Calculated properties

Al$_6$CoRh$_2$Ru$_3$ (Immm), neutral Co on the Ru site (CoRu) (site 2 of 2), simulation box of 24 atoms / HSE / N(E) within ~0.4 eV of E$_F$ 0.200 states/eV per atom
Tl$_5$ScS$_4$ (C2/m) / HSE / theoretical direct band gap 2.027 eV / m$_h$* (harmonic average over directions) 0.454 m_e
Y2CdGe2 (P4/mbm), Ga substituting for Ge, 1 in 12 / optPBE-vdW (remark: doubtful: it includes the strain energy of another functional's geometry) / energy of substitution 0.3 eV
BiAgF$_4$ (I4$_1$md), Sn substituting for Bi (SnBi), 1 out of 4 / LDA (remark: doubtful) / theoretical max. energy gap near E$_F$ 1.063 eV
MnFrCl$_3$ (P6$_3$/mmc), Bi substituting for Mn (BiMn), 1 out of 6 / r²SCAN / net spin magnetic moment per cell 24 μ_B / maximum spin magnetic moment on a single atom 4.515 μ_B
PtNiCo$_6$Fe$_6$ (Amm2) / EAM (force field) / cell volume per atom 11 Å³ per atom
Ga2BAs2Sb (Imm2), (100) surface, 5.8 Å film / LDA / valence band maximum below the vacuum level 5.3 eV
Fe$_3$LaGe$_2$ (P6$_3$/mmc) / PBEsol+DMFT / maximum long-time d-shell magnetic moment in the paramagnetic phase 2.511 μ_B / instantaneous d-shell moment (maximum over sites) 2.731 μ_B
Hf2Mo4CN5 (C2), neutral N vacancy (site 2 of 3), 36-atom cell / r²SCAN / average nearest-neighbor outward relaxation at the defect site 0.043 angstrom / maximum displacement of a host atom from its unrelaxed position 0.078 angstrom
Sn3GeSi (Cm), neutral Sn vacancy (site 3 of 6), 30-atom cell, from the pure elements / vdW-DF2 (remark: doubtful) / E$_{form}$ 1.6 eV
Al$_2$Ga$_5$As$_7$ (Imm2), neutral Al monovacancy (VAl), simulation box of 28 atoms / r2SCAN+rVV10 (remark: doubtful: the moment doesn't fit the electron count, so bands are partly filled on this k-mesh) / net spin magnetic moment per cell 0.831 μ_B / maximum spin magnetic moment on a single atom 0.188 μ_B
Tl$_2$RbF$_7$(100) (Cmmm), 3.4 Å thick layer / HSE / theoretical electronic band gap 4.0 eV
ordered Ta$_{0.8}$Nb$_{0.2}$W(101) (P4/mmm), 9.4 Å thick layer / r2SCAN+SOC (remark: doubtful: it includes the strain energy of another functional's geometry) / surface energy per unit area 3.6 J m-2
Heusler AlCu$_2$Ti(110), 4.2 Å thick layer / HSE (remark: doubtful: it includes the strain energy of another functional's geometry) / surface energy per unit area 1.8 J m-2
Mo$_2$V(001) (C2/m), 17.4 Å thick layer / MGGAC / N(E) within ~0.2 eV of E$_F$ 0.643 states/eV per atom
half-Heusler VRuSb (F-43m), Mn substituting for Ru, 1 in 8 / GGA-PBEsol / energy of substitution 0.6 eV
GaPd$_2$Ba(11$\bar{2}$0) (R$\bar{3}$m), 8.8 Å thick layer / optPBE-vdW (remark: doubtful) / N(E) within ~0.2 eV of E$_F$ 0.531 states/eV per atom
Hf4O (R-3), neutral N interstitial, 30-atom cell / r²SCAN / maximum displacement of a host atom from its unrelaxed position 0.053 angstrom
GaIn$_3$P$_3$Sb(010) (Amm2), 16.7 Å thick layer / HISS / theoretical electronic band gap 1.0 eV
Ca$_3$SiO (Imma), Cd substituting for Ca (CdCa) (11-fold site), 1 out of 18 / CAM-B3LYP / theoretical max. energy gap near E$_F$ 2.567 eV / theoretical energy of the lowest unoccupied state relative to the highest occupied state 2.567 eV [lab value: undoped Ca3SiO (Imma): band gap = 0.87 eV (powder, diffuse reflectance)]
BiSbSeTe$_2$ (Cm) / PBE0@PBE / theoretical electronic band gap 1.2 eV
ZnRhCa (C2/m), neutral Rh on the Zn site (RhZn), simulation box of 36 atoms / GGA-PBEsol (remark: doubtful: it relaxed to a cell whose proportions differ from the given one's by over 8%) / N(E) within ~0.4 eV of E$_F$ 0.587 states/eV per atom
AlScGa$_4$Y$_2$N$_8$ (Amm2) / HSE06+BSE / R(589 nm) 19.59 % / index of refraction at 589 nm 2.588
CrB-type MnB, Ti substituting for Mn (TiMn), 1 out of 12 / r2SCAN+rVV10 / N(E) within ~0.4 eV of E$_F$ 0.371 states/eV per atom / degree of spin polarisation around E$_F$ 14.63 % / net spin magnetic moment per cell 22.01 μ_B / maximum spin magnetic moment on a single atom 2.242 μ_B